First-principles data

InAlP2 (P-4m2), +1% biaxial strain in the (110) plane / DD-RSH-CAM / computed minimum direct energy gap: 2.315 eV [experiment: In0.5Al0.5P (zincblende random alloy, F-43m): smallest direct gap = 2.6 eV (film, low-temperature optical absorption)]